DFT results

## ordered InAs0.25P0.75 (Amm2)
Boltzmann equation in r2SCAN+rVV10 results
share of the lattice thermal conductivity that is tunnelling between modes at 300 K by the Boltzmann equation in r2SCAN: 0.00 %
ratio of the best direction's lattice thermal conductivity to the worst's at 300 K by the Boltzmann equation in r2SCAN: 1.12
lattice thermal conductivity in its worst direction at 300 K by the Boltzmann equation in r2SCAN: 32.59 W/(m K)
mean width of the phonons, as a share of their frequency, at 300 K by the Boltzmann equation in r2SCAN: 0.60 %
mean lattice thermal conductivity in r2SCAN with dispersion forces at 300 K: 33.9 W/(m K)

## Rb3BS3 (P21/c)
Boltzmann equation in r2SCAN results
share of the lattice thermal conductivity that is tunnelling between modes at 300 K by the Boltzmann equation in r2SCAN: 42.01 %
ratio of the best direction's lattice thermal conductivity to the worst's at 300 K by the Boltzmann equation in r2SCAN: 1.45
lattice thermal conductivity in its worst direction at 300 K by the Boltzmann equation in r2SCAN: 0.38 W/(m K)
mean width of the phonons, as a share of their frequency, at 300 K by the Boltzmann equation in r2SCAN: 6.82 %
mean lattice thermal conductivity in r2SCAN at 300 K: 0.46 W/(m K)

## MgZn2(AsO4)2 (P21/c)
Boltzmann equation in r2SCAN results
share of the lattice thermal conductivity that is tunnelling between modes at 300 K by the Boltzmann equation in r2SCAN: 18.51 %
ratio of the best direction's lattice thermal conductivity to the worst's at 300 K by the Boltzmann equation in r2SCAN: 1.53
lattice thermal conductivity in its worst direction at 300 K by the Boltzmann equation in r2SCAN: 1.75 W/(m K)
mean width of the phonons, as a share of their frequency, at 300 K by the Boltzmann equation in r2SCAN: 3.34 %
mean lattice thermal conductivity in r2SCAN at 300 K: 2.14 W/(m K)

## NdTeF (P4/nmm)
Boltzmann equation in r2SCAN results
share of the lattice thermal conductivity that is tunnelling between modes at 300 K by the Boltzmann equation in r2SCAN: 5.30 %
ratio of the best direction's lattice thermal conductivity to the worst's at 300 K by the Boltzmann equation in r2SCAN: 1.84
lattice thermal conductivity in its worst direction at 300 K by the Boltzmann equation in r2SCAN: 1.66 W/(m K)
mean width of the phonons, as a share of their frequency, in r2SCAN at 300 K: 4.4 %
mean lattice thermal conductivity in r2SCAN at 300 K: 2.58 W/(m K)

## SrY2O4 (Pnma)
Boltzmann equation in r2SCAN results
share of the lattice thermal conductivity that is tunnelling between modes at 300 K by the Boltzmann equation in r2SCAN: 10.77 %
ratio of the best direction's lattice thermal conductivity to the worst's at 300 K by the Boltzmann equation in r2SCAN: 2.49
lattice thermal conductivity in its worst direction at 300 K by the Boltzmann equation in r2SCAN: 2.87 W/(m K)
mean width of the phonons, as a share of their frequency, in r2SCAN at 300 K: 2.4 %
mean lattice thermal conductivity at 300 K by the Boltzmann equation in r2SCAN: 4.37 W/(m K)
experiment: thermal conductivity = 7.6 W/(m K) (polycrystal, 99% dense, 300 K, laser flash with DSC heat capacity)

## Cu2InS3 (Fdd2)
Boltzmann equation in r2SCAN results
share of the lattice thermal conductivity that is tunnelling between modes at 300 K by the Boltzmann equation in r2SCAN: 2.50 %
mean width of the phonons, as a share of their frequency, at 300 K by the Boltzmann equation in r2SCAN: 1.45 %

## reidite (ZrSiO4) (I41/a)
Boltzmann equation in r2SCAN results
share of the lattice thermal conductivity that is tunnelling between modes at 300 K by the Boltzmann equation in r2SCAN: 2.03 %
ratio of the best direction's lattice thermal conductivity to the worst's at 300 K by the Boltzmann equation in r2SCAN: 1.50
lattice thermal conductivity in r2SCAN at 300 K in the worst direction: 12.1 W/(m K)
mean width of the phonons, as a share of their frequency, at 300 K by the Boltzmann equation in r2SCAN: 0.84 %
mean lattice thermal conductivity at 300 K by the Boltzmann equation in r2SCAN: 16.21 W/(m K)
experiment: ZrSiO4 (zircon, I41/amd): thermal conductivity = 0.05 W/(cm K) (ceramic)

## CdIn2GeAs4 (I-42m)
Boltzmann equation in r2SCAN+rVV10 results
share of the lattice thermal conductivity that is tunnelling between modes at 300 K by the Boltzmann equation in r2SCAN: 0.88 %
ratio of the best direction's lattice thermal conductivity to the worst's at 300 K by the Boltzmann equation in r2SCAN: 1.09
lattice thermal conductivity in its worst direction at 300 K by the Boltzmann equation in r2SCAN: 9.22 W/(m K)
mean width of the phonons, as a share of their frequency, at 300 K by the Boltzmann equation in r2SCAN: 1.14 %
mean lattice thermal conductivity at 300 K by the Boltzmann equation in r2SCAN: 9.74 W/(m K)
mean lattice thermal conductivity in r2SCAN with dispersion forces at 300 K in grains of 20 nm: 1.85 W/(m K)

## SrTiGeO5 (P21/c)
Boltzmann equation in r2SCAN results
share of the lattice thermal conductivity that is tunnelling between modes at 300 K by the Boltzmann equation in r2SCAN: 17.24 %
ratio of the best direction's lattice thermal conductivity to the worst's at 300 K by the Boltzmann equation in r2SCAN: 1.56
lattice thermal conductivity in r2SCAN at 300 K in the worst direction: 3.21 W/(m K)
mean width of the phonons, as a share of their frequency, at 300 K by the Boltzmann equation in r2SCAN: 2.58 %
mean lattice thermal conductivity at 300 K by the Boltzmann equation in r2SCAN: 3.99 W/(m K)

## La3AlO6 (Cmc21)
Boltzmann equation in r2SCAN results
share of the lattice thermal conductivity that is tunnelling between modes at 300 K by the Boltzmann equation in r2SCAN: 12.51 %
ratio of the lattice thermal conductivity in r2SCAN at 300 K in the best direction to that in the worst: 1.84
lattice thermal conductivity in r2SCAN at 300 K in the worst direction: 2.26 W/(m K)
mean width of the phonons, as a share of their frequency, in r2SCAN at 300 K: 2.5 %
mean lattice thermal conductivity at 300 K by the Boltzmann equation in r2SCAN: 3.09 W/(m K)

## stannite Cu2ZnGeS4
Boltzmann equation in r2SCAN results
share of the lattice thermal conductivity that is tunnelling between modes at 300 K by the Boltzmann equation in r2SCAN: 2.00 %
ratio of the best direction's lattice thermal conductivity to the worst's at 300 K by the Boltzmann equation in r2SCAN: 1.16
lattice thermal conductivity in its worst direction at 300 K by the Boltzmann equation in r2SCAN: 8.29 W/(m K)
mean width of the phonons, as a share of their frequency, at 300 K by the Boltzmann equation in r2SCAN: 2.40 %
mean lattice thermal conductivity in r2SCAN at 300 K: 9.2 W/(m K)

## Bi4CdO9 (P2/c)
Boltzmann equation in r2SCAN results
share of the lattice thermal conductivity that is tunnelling between modes at 300 K by the Boltzmann equation in r2SCAN: 33.42 %
ratio of the lattice thermal conductivity in r2SCAN at 300 K in the best direction to that in the worst: 1.21
lattice thermal conductivity in r2SCAN at 300 K in the worst direction: 1.22 W/(m K)
mean width of the phonons, as a share of their frequency, in r2SCAN at 300 K: 4.6 %
mean lattice thermal conductivity at 300 K by the Boltzmann equation in r2SCAN: 1.31 W/(m K)

## PtSeS (P3m1)
Boltzmann equation in r2SCAN+rVV10 results
share of the lattice thermal conductivity that is tunnelling between modes at 300 K by the Boltzmann equation in r2SCAN: 0.00 %
ratio of the best direction's lattice thermal conductivity to the worst's at 300 K by the Boltzmann equation in r2SCAN: 20.40
lattice thermal conductivity in its worst direction at 300 K by the Boltzmann equation in r2SCAN: 4.02 W/(m K)
mean width of the phonons, as a share of their frequency, at 300 K by the Boltzmann equation in r2SCAN: 0.30 %
mean lattice thermal conductivity in r2SCAN with dispersion forces at 300 K: 55.9 W/(m K)

## ScVO2(SeO3)2 (P21/c)
Boltzmann equation in r2SCAN results
share of the lattice thermal conductivity that is tunnelling between modes at 300 K by the Boltzmann equation in r2SCAN: 30.82 %
ratio of the best direction's lattice thermal conductivity to the worst's at 300 K by the Boltzmann equation in r2SCAN: 1.47
lattice thermal conductivity in its worst direction at 300 K by the Boltzmann equation in r2SCAN: 1.23 W/(m K)
mean width of the phonons, as a share of their frequency, at 300 K by the Boltzmann equation in r2SCAN: 3.19 %
mean lattice thermal conductivity at 300 K by the Boltzmann equation in r2SCAN: 1.45 W/(m K)

## Ba2MgAs2 (Ibam)
Boltzmann equation in r2SCAN+rVV10 results
share of the lattice thermal conductivity that is tunnelling between modes at 300 K by the Boltzmann equation in r2SCAN: 8.19 %
ratio of the lattice thermal conductivity in r2SCAN with dispersion forces at 300 K in the best direction to that in the worst: 1.58
lattice thermal conductivity in r2SCAN with dispersion forces at 300 K in the worst direction: 1.30 W/(m K)
mean width of the phonons, as a share of their frequency, in r2SCAN with dispersion forces at 300 K: 2.4 %
mean lattice thermal conductivity at 300 K by the Boltzmann equation in r2SCAN: 1.60 W/(m K)

## SnGeO3 (R-3)
Boltzmann equation in r2SCAN+rVV10 results
share of the lattice thermal conductivity that is tunnelling between modes at 300 K by the Boltzmann equation in r2SCAN: 1.36 %
mean width of the phonons, as a share of their frequency, at 300 K by the Boltzmann equation in r2SCAN: 1.14 %
mean lattice thermal conductivity at 300 K by the Boltzmann equation in r2SCAN: 20.94 W/(m K)